First-principles data

La2SbTe [R-3m] by HSE06 hybrid DFT → calculated E_gap 0.00 eV
rock-salt CaO, (111) biaxial strain, ε = -1.6% by r2SCAN meta-GGA → ε(0) 13.2; vs experiment: unstrained CaO (Fm-3m): static permittivity 11.8 (283 K, dielectric measurement at 2 MHz)
LaTaNi₂Ge₂ [P-3m1] by HSEsol+SOC → calculated E_gap 0.00 eV
ordered Cd₀.₇₅Mg₀.₂₅Se [R3m] by HSE12s → volume per atom 28.2 Å³/atom
BeTe [F-43m], -0.75% uniaxial strain along [001] by MACE-MPA-0 (machine-learned potential) → strain energy 0.258 meV per atom, tension-positive uniaxial stress -0.469 GPa
Y₄Sc [I4/m], lattice fixed to that of La₄Sc by r2SCAN meta-GGA → N(E) within ~0.2 eV of EF 1.943 states/eV per atom, ħω_p (directional average) 3.167 eV, intraband plasma energy for polarisation parallel to the basal plane 3.049 eV, intraband plasma energy for polarisation parallel to the c axis 3.393 eV, product of resistivity and electron mean free path, averaged over directions 13.13 10⁻¹⁶ Ω m², in-plane ρ0 × λ (⊥ c) 14.30 10⁻¹⁶ Ω m²
TiIrPdCu [F-43m] by DFT (PBEsol) → N(E) within ~0.2 eV of EF 0.324 states/eV per atom, average electron speed at the Fermi level 3.917 10⁵ m/s, stiffness matrix element C11 219.2 GPa, stiffness matrix element C12 222.4 GPa, stiffness matrix element C44 120.9 GPa
W3SnS7Se [P3m1] by vdW-DF-cx → volume per atom 19.1 Å³/atom
Ag₂AlGaS₄ [I-4] by r2SCAN meta-GGA → cell parameter a 5.745 Å, c 10.36 Å, mass density 4.281 g/cm^3, average nearest-neighbour interatomic distance 2.339 Å
SrZn₂PbTeSe₃ [Pm] by r2SCAN meta-GGA → calculated E_gap 1.54 eV
ScSeCl [Pmmn] by r2SCAN+rVV10+SOC (remark: doubtful) → direction-averaged hole mass mh (harmonic mean) 0.547 m_0
2H-YCuO₂, uniaxial strain ε = +0.8% along [0001] by DFT (PBEsol) (remark: without LO-TO splitting) → highest phonon wavenumber at q = 0 (without LO–TO splitting) 719 cm^-1
SnSe₂ [R-3m], at 6 GPa by vdW-DF-cx → calculated E_gap 0.00 eV; vs experiment: SnSe2 (phase not stated) at ambient pressure: band gap 1.0 eV (indirect, bulk)
CsRbHCl [R3m] by r2SCAN meta-GGA → volume per atom 34.8 Å³/atom
TaIr [P4/mmm] by DFT (PBEsol) → frequency of the lowest Γ-point optical mode (negative values denote imaginary frequencies) 126.3 cm^-1
CoPt₂NiSi₂ [R3m] by HSE06 hybrid DFT (remark: without LO-TO splitting) → highest phonon wavenumber at q = 0 (without LO–TO splitting) 389 cm^-1
Ti2RhAl3 [P3m1] by PET-OMAD-S (machine-learned potential) → frequency of the lowest Γ-point optical mode (negative values denote imaginary frequencies) 77.31 cm^-1
rock-salt MgSe [Fm-3m], uniaxial strain ε = -2.25% along [111] by PBEsol+D3 → volume per atom 20.0 Å³/atom
Pb₄ZnS₂Te₃ [R3m] by DFT-LDA → electron effective mass m* 0.56 m_0
zinc-blende LiI [F-43m] by r2SCAN meta-GGA → volume per atom 32.7 Å³/atom; vs experiment: LiI (Fm-3m): volume 27.00 Å³/atom (diffraction)
ordered Sn₀.₆Si₀.₂Ge₀.₂ [R3m] by r2SCAN+D3(BJ)-ATM → volume per atom 29.1 Å³/atom
Cd2SiO4 [Pbam] by HSE06 hybrid DFT → mass density 7.000 g/cm^3, average nearest-neighbour interatomic distance 1.933 Å, cell parameter a 5.411 Å, lattice constant b 9.561 Å, c 2.906 Å, average distance d_avg from Si to the 6 nearest atoms 1.839 Å
Ta₅Cr [C2/m] by DFT (PBEsol) → frequency of the lowest Γ-point optical mode (negative values denote imaginary frequencies) 102.3 cm^-1
Al₂S₂ClBr [Cm], (010) biaxial strain, ε = +2.4% by r2SCAN+D3(BJ) → volume per atom 26.1 Å³/atom